DFT results

AuAg3I4 in P3m1, no. 156, -1% (0001) biaxial strain | PBE+D3(BJ) | lattice parameter a: 4.356 Å | cell parameter along the c axis: 14.74 Å | D_calc: 7.046 g/cc | avg. NN distance r_NN: 2.864 Å | distance from silver to the closest atom in its first coordination shell: 2.862 Å | longest Ag–neighbour distance in the first coordination sphere: 2.941 Å
Ge3CO8 in Cmmm | revPBE+D3(BJ) | conduction-band effective mass: 0.24 m0
FeCl2 (iron dichloride) in C2/m, no. 12 | rev-vdW-DF2 (remark: not the ground state) | V/N: 20.7 Å3/atom [measured: FeCl2 (R-3m): volume = 21.91 Å³/atom (diffraction)]
GeHf3O8 in Pmmm, no. 47 | HSE06 hybrid DFT | calculated band gap: 3.30 eV
AlBN2 in R3m, +1% uniaxial strain along [0001], other dimensions held | GGA-PBEsol | conduction-band effective mass: 0.42 m0
sellaite (magnesium difluoride), +1.5% (001) biaxial strain | GGA-PBE | min. optical phonon freq. at Γ (imag. as negative): 99.79 1/cm | one-third of the trace of the high-frequency dielectric tensor: 1.965 [measured: unstrained MgF2 (rutile, P42/mnm): electronic permittivity = 1.9]
CuPt-ordered Ga0.5Al0.5As, +2.4% (0001) biaxial strain | GFN1-xTB (tight binding) | V/N: 23.6 Å3/atom
ordered Cd0.8Zn0.2O in R-3m, no. 166, (0001) in-plane biaxial strain of +1.6%, no out-of-plane cell relaxation | GGA-PBEsol | avg. NN distance r_NN: 2.320 Å | distance from zinc to the closest atom in its first coordination shell: 2.222 Å | longest Zn–neighbour distance in the first coordination sphere: 2.222 Å
NbN (niobium(III) nitride) in P63mc, no. 186 | WC | calculated band gap: 0.00 eV [measured: NbN (δ, cubic, Fm-3m): band gap = 0 eV (a metal, no gap)]
rocksalt indium mononitride in Fm-3m, no. 225 | LAK | calculated band gap: 0.53 eV [measured: InN (P63mc): band gap = 0.7 eV (approximate)]
Ag2LaLi in P4/mmm, no. 123 | PET-OMAD-S (machine-learned potential) | min. optical phonon freq. at Γ (imag. as negative): -40.50 1/cm
Fe2BiLaO6 in R3, no. 146, -2% (0001) biaxial strain | GGA-PBE | out-of-plane strain ε_⊥ for the (0001) orientation: 1.833 %